Calculated properties

compound  symmetry  system  method  remark  result  experiment
orthorhombic YSBr  Pmmn  -  r2SCAN+rVV10  -  volume per atom 29 Å3/atom  -
hexagonal DyGa2  P6/mmm  -  r2SCAN, at 300 K with vibrations  -  mean atomic volume at T = 300 K (r²SCAN, lattice vibrations included) 20.84 Å3/atom  volume 20.70 Å³/atom (diffraction)
orthorhombic (HF)(NF3)  Cmc21  -  r2SCAN+D3  -  net magnetic moment μ 0.0 μ_B/atom  -
Cs8Ta7SbF48  R-3  -  r2SCAN, of the electrons alone, at long wavelengths  -  index of refraction (n) 1.458; birefringence 0.018  -
CaAl2Si2O8  P21  -  r2SCAN  -  density ρ 2.69 g/cm^3; formation energy with respect to competing phases 3 meV per atom; crystal binding energy relative to isolated atoms 6.42 eV per atom  density 2.687 g/cm³ (svyatoslavite, X-ray cell)
FrPb2Ta3O10  Amm2  -  r2SCAN  or more  m*_e along the heaviest axis 50 m_0  -
rhombohedral InZrS2  R3m  compare: mixture  RPBE against the same mixture  -  RPBE formation energy with respect to the mixture of competing phases 15 meV per atom  -
orthorhombic Ba2Pt3  Cmce  -  r2SCAN+rVV10  -  spectral width of the hyperbolic region 0.00 eV; CIELAB chroma C*_ab 2; lightness L* 72; a* (redness/greenness) -2; CIELAB b* 0.00; smallest eigenvalue of the plasma frequency tensor 1.47 eV  -
orthorhombic NaLaRhH6  Pmmm  -  PBEsol  -  computed E_g 0.0 eV  -
hexagonal ThNiRhH  P-6m2  -  r2SCAN  -  volume per atom 15 Å3/atom  -
tetragonal Hg4CdSe  P4/nmm  -  the learned potential PET-MAD, at its own relaxed structure and not DFT's  -  mean atomic volume of the MLFF-optimized structure 26.62 Å3/atom; MLIP formation energy (MLIP-relaxed structures) -0.195 eV per atom; machine-learned force field energy above the hull of competing phases at MLFF-optimised geometries 60 meV per atom  -
BeCrO4  P3121  temperature: 300  Boltzmann equation in r2SCAN  -  avg. lattice thermal conductivity (LTC) at 300 K with the r2SCAN meta-GGA 2.2 W/m-K; κ_lat along the lowest-conductivity axis (T = 300 K, BTE, r²SCAN) 1.88 W/m-K; κ_L,max/κ_L,min at 300 K (r2SCAN, BTE) 1.53; mean relative phonon linewidth at 300 K (BTE, r2SCAN) 4.4 %; wave-like tunneling fraction of the lattice thermal conductivity at 300 K from the Boltzmann transport equation with r2SCAN 29 %  -
orthorhombic HgCdSbBr  Pmma  -  r2SCAN+D4  -  density ρ 6.12 g/cm^3; formation energy with respect to competing phases 31 meV per atom  -
orthorhombic InSnSeCl  Pmn21  -  optB86b-vdW  -  formation energy with respect to competing phases 1 meV per atom  -
rhombohedral ZrNCl  R-3m  -  r2SCAN+D4  -  density ρ 4.45 g/cm^3; formation energy with respect to competing phases -189 meV per atom  -
hexagonal GeSb2Te4  -  -  r2SCAN, of the electrons alone  -  birefringence 1.652; index of refraction (n) 6.558  GeSb2Te4 (rock salt, Fm-3m): refractive index 3.6 (film, at 650 nm, metastable crystalline)
rhombohedral Pb2SbI  R-3m  -  r2SCAN+rVV10  -  net magnetic moment μ 0.0 μ_B/atom  -
orthorhombic Ta2O4ICl  Amm2  -  r2SCAN+rVV10  -  density ρ 7.02 g/cm^3; formation energy with respect to competing phases 9 meV per atom; crystal binding energy relative to isolated atoms 6.38 eV per atom  -
CsCl-type CaHg  Pm-3m  -  r2SCAN, from the optical spectrum  -  ω_p,intra 6.69 eV  -
orthorhombic Li2CuAlAs2  Ibam  -  r2SCAN  -  electronic contribution to the dielectric constant 9.88  -
NiAs-type TiSe  -  -  r2SCAN  -  largest atomic magnetic moment 1.02 μB; magnetic polarization J 0.00 T; modulus of the electron spin polarization P(E_F) 0.0 %; energy of the lowest non-ferromagnetic order relative to the ferromagnetic state -57 meV per magnetic atom  -
tetragonal CsCd4As3  P4/mmm  -  r2SCAN  -  density ρ 5.95 g/cm^3  -
CsScSnSe4  Pm  -  r2SCAN+rVV10  -  volume per atom 32 Å3/atom  -
cubic TiRuRhIn  F-43m  -  anisotropic Eliashberg theory in r2SCAN  -  T_c (anisotropic Eliashberg, r2SCAN) 0.0 K  -
rhombohedral KAs2O3I  R3m  -  r2SCAN+rVV10  with a line 81% as strong at 190 cm⁻¹  position of the strongest Raman peak between 120 and 400 cm⁻¹ 309 cm^-1  -
CsP  P212121  temperature: 300  r2SCAN+rVV10  -  τ_4ph⁻¹/τ_tot⁻¹ for heat-carrying modes (r2SCAN-BTE, T = 300 K) 12 %; Λ at κ_cum/κ_L = 0.5 (r2SCAN phonon BTE, 300 K) 3.6 nm  -
triclinic Sm3Ga5HfO14  P1  -  r2SCAN  4f moments left out  net magnetic moment μ 0.0 μ_B/atom  -
orthorhombic Al2CO  Pna21  -  r2SCAN  -  electron density-of-states effective mass 0.29 m_0; minimum directional electron effective mass 0.28 m_0; m*_e along the heaviest axis 0.33 m_0; CB to CB+1 separation ΔE at the CBM k-point 1.48 eV; valence-band DOS effective mass 2.45 m_0; hole effective mass in the lightest direction 0.76 m_0  -
orthorhombic AlC2N3Te  Pmmn  -  r2SCAN+rVV10  without LO-TO splitting  highest phonon wavenumber at q = 0 (without LO–TO splitting) 2333 cm^-1  -
orthorhombic MgZnNF  Imma  -  HSE06  -  volume per atom 11 Å3/atom  -
rhombohedral Na2TlAgF6  R3  -  r2SCAN  -  volume per atom 15 Å3/atom  -
orthorhombic Zn2SnGeN4  Pmn21  temperature: 300, mass of: Ge, mass: 118.7  Boltzmann equation in r2SCAN, with Ge's mass set to 118.7  -  directionally averaged κ_L at 300 K from the r2SCAN phonon BTE with one element's mass altered 49.55 W/m-K; lattice thermal conductivity along the most conductive direction at 300 K (BTE, r2SCAN, atomic mass of one element changed) 54.29 W/m-K; κ_lat along the lowest-conductivity axis (T = 300 K, BTE, r²SCAN, mass of one atomic species changed) 41.96 W/m-K; r2SCAN-BTE phonon thermal conductivity anisotropy factor (highest/lowest direction) at 300 K after changing the atomic mass of one element 1.29; mean phonon thermal conductivity of the isotopically pure crystal at 300 K from the Boltzmann transport equation in r2SCAN, with the mass of one element altered 57.02 W/m-K; average frequency-normalised phonon broadening at 300 K from Boltzmann transport in r2SCAN with a modified mass for one element 0.4 %  -